Calculated properties

Q: What does rVV10 give for rock-salt KCl (Fm-3m)?
A: The isotropic shear modulus is 10.8 GPa, the isotropic Young's modulus is 27.8 GPa, the isotropic Poisson's ratio is 0.282, the elastic constant C11 is 52.5 GPa, the elastic constant C12 is 5.7 GPa and the elastic constant C13 is 5.7 GPa.
In experiments on it, the shear modulus is 10 GPa, the Young's modulus is 25 GPa (cubic, polycrystal, 293 K), the Poisson's ratio is 0.277 (isotropic average of measured elastic constants), the C11 is 40.5 GPa (298 K, isothermal) and the C12 is 7.04 GPa (single crystal, 298 K).

Task: estimate the BLYP result for tetragonal CdSiP2 (I-42d).
Answer: isotropic shear modulus 39.1 GPa, isotropic Young's modulus 97.3 GPa, isotropic Poisson's ratio 0.245, elastic constant C11 104 GPa, elastic constant C12 41.7 GPa and elastic constant C13 47.5 GPa

Q: What does vdW-DF-cx give for crednerite MnCuO2?
A: The isotropic shear modulus is 40.1 GPa, the isotropic Young's modulus is 108 GPa, the isotropic Poisson's ratio is 0.349, the elastic constant C11 is 116 GPa, the elastic constant C12 is 56.6 GPa and the elastic constant C13 is 88.6 GPa.

Q: What does PBEsol give for monoclinic LiN3 (C2/m)?
A: The isotropic shear modulus is 16.7 GPa, the isotropic Young's modulus is 43.5 GPa, the isotropic Poisson's ratio is 0.302, the elastic constant C11 is 68.4 GPa, the elastic constant C12 is 20.1 GPa and the elastic constant C13 is 15.7 GPa.